Computed values

According to DFT (r2SCAN), nickel sulphide [Fm-3m] has a volume of 16.7 Å³ per atom. As measured, NiS (R3m) has a volume of 14.02 Å³/atom (diffraction).
At the r2SCAN, from the optical spectrum level, radium niobium oxide (RaNbO3) [Pm-3m] shows a plasma energy of the free electrons of 4.55 eV.
According to DFT (r2SCAN), VB4 [Pnnm] has a bulk modulus of 231 GPa.
According to DFT (r2SCAN), the (111) surface of Zr2N [P42/mnm] has a work function of 3.87 eV.
According to DFT (r2SCAN), Sc5HfIr12Al6 [P-3m1] has a shear modulus of 74 GPa and a Young's modulus of 200 GPa.
According to DFT (r2SCAN), a (1 0 1) slab of manganese iron nickel boride (MnFeNi2B4) [Pm] has a surface energy of 2.22 J/m².
At the PBEsol, for the best-conducting or the mean polarisation level, half-Heusler MgCuSn (wavelength: 800, thickness: 10) shows an energy of the lowest plasmon for the best-conducting or the mean polarisation of 1.83 eV.
At the DFT (r2SCAN) level, CaPr3Zn2 [P4/mmm] shows a density of 5.45 g/cm³, an energy above competing phases of 6 meV/atom and a states at Fermi level of 0.34 per eV per atom.
According to r2SCAN+U, Ni7O6(SeO4) [R-3m] has a shear modulus of 79 GPa and a Young's modulus of 201 GPa.
At the DFT (r2SCAN) level, orthorhombic ruthenium ditelluride shows an energy of formation of -0.40 eV per atom. As measured, RuTe2 (pyrite type, Pa-3) has a formation enthalpy of -179 kJ/mol, or -0.618 eV/atom (298 K).
According to DD-r2SCANH with spin-orbit coupling, magnesium zinc fluoride (Mg2ZnF6) [Pnnm] has an excess of the least direct gap over the band gap by DD-r2SCANH of 0.00 eV.
According to r2SCAN+rVV10, the (210) surface of CuSb2 [Fm-3m] has a work function of 4.41 eV.
According to r2SCAN+U, barium copper oxide (BaCu2O4) [Pnma] (temperature: 300) has a lattice thermal conductivity along c at 300 K by the Boltzmann equation in r2SCAN+U of 2.96 W/(m K).
At the hybrid DFT (HSE06) level, distrontium stannate [P4_2/ncm] shows a calculated band gap of 4.57 eV. Experimentally, Sr2SnO4 (Cmce) has an optical gap of 4.6 eV (roughly, at an unstated temperature, by optical absorption).
According to hybrid DFT (HSE06), Mg6Zn2NiO9 [P-3m1] has a calculated band gap of 4.01 eV.
At the DFT (r2SCAN) level, gold cadmium phosphide (Au2CdP8) [P2_1/c] shows an energy of formation of -0.09 eV per atom.
At the r2SCAN+rVV10 level, a (1 1 0) slab of calcium tin telluride (CaSnTe2) [C2/c] shows a surface energy of 0.42 J/m².
At the DFT (r2SCAN) level, the (331) surface of NbW3 [Fm-3m] shows a work function of 4.32 eV.
According to DFT (r2SCAN), the (10-10) surface of covellite CuS [P63/mmc] has a surface energy of 0.47 J/m².
At the DFT (r2SCAN) level, YAgGe2Te4 [R3m] shows an energy of formation of -0.53 eV per atom.
According to r2SCAN+rVV10 with independent particles and HSE06's gap, Dy9S8F11 [C2/m] has a spread of the onset of absorption between polarisations of 1.31 eV, an electronic permittivity by independent particles of 5.14, a limiting solar efficiency of a film 500 nm thick of 8.9 % and an absorption coefficient at 589 nm of 0.00 per μm.
At the hybrid DFT (HSE06) level, thallous tetrafluoroborate [Pnma] shows a calculated band gap of 6.77 eV.
According to DFT (r2SCAN), Y2SnS5 [Imm2] has a shear modulus of 23 GPa and a Young's modulus of 58 GPa.
According to Boltzmann equation in r2SCAN+U, weberite-type Ba2U2O7 (temperature: 600) has a mean width of the phonons, as a share of their frequency, at 600 K by the Boltzmann equation in r2SCAN+U of 9.50 %.
According to the bands' velocities (r2SCAN, with PBEsol's spin-orbit correction), Pt2TeSe2 [R-3m] (spin-orbit: if heavy) has a plasma energy in r2SCAN, with any correction for spin-orbit coupling of 2.36 eV.
At the Boltzmann equation in PET-MAD, on a structure that the potential relaxed and DFT didn't level, CuGaSnTe4 [Pc] (temperature: 300) shows a share of the lattice thermal conductivity that is tunnelling between modes at 300 K by the Boltzmann equation in a learned potential of 1.27 %, a share of the heat-carrying phonons' scattering that is by four-phonon collisions at 300 K by the Boltzmann equation in a learned potential of 9.9 %, a free path beyond which half of the heat is carried at 300 K by the Boltzmann equation in a learned potential of 101.3 nm, a lattice thermal conductivity along a at 300 K by the Boltzmann equation in a learned potential of 3.51 W/(m K), a lattice thermal conductivity along b at 300 K by the Boltzmann equation in a learned potential of 3.71 W/(m K) and a lattice thermal conductivity along c at 300 K by the Boltzmann equation in a learned potential of 4.61 W/(m K).
According to rev-vdW-DF2, WSi4As2P4 [P2_1/m] has a net moment of 0.00 μB per atom.
According to DFT (r2SCAN), Mg2Ti3C2O3 [R-3m] has a shear modulus of 144 GPa and a Young's modulus of 350 GPa.
At the the Bethe-Salpeter equation (on r2SCAN's bands) level, Nd2MgTiO6 [P21/c] shows a binding energy of the lowest singlet exciton by the Bethe-Salpeter equation of 1.042 eV, a height of the lowest singlet exciton above the lowest triplet of 151.2 meV, a best-polarised oscillator strength of the first bright exciton of 1.4 per nm³, a total oscillator strength of the first bright exciton of 0.46 per nm³, a separation of the lowest singlet from the first that isn't dark of 39 meV and a height of the first bright exciton above the lowest singlet of 101 meV.
At the r2SCAN+U level, copper(II) titanate [P-1] shows a free path beyond which half of the heat is carried at 300 K by the Boltzmann equation in r2SCAN+U of 46.0 nm, a share of the heat-carrying phonons' scattering that is by four-phonon collisions at 300 K by the Boltzmann equation in r2SCAN+U of 11.3 % and a rise in the lattice thermal conductivity in r2SCAN+U at 300 K with one isotope of each element of 0.5 %.
At the DFT (r2SCAN) level, calcium magnesium tin silicide (Ca3Mg6Sn2Si3) [P6_3/m] shows an energy of formation of -0.40 eV per atom.
According to strained cells' levels (r2SCAN, without spin-orbit coupling), half-Heusler ScNiSb [F-43m] (temperature: 300, bands: hse06, carriers: holes, doping: 19) has a holes' deformation potential of 2.3 eV.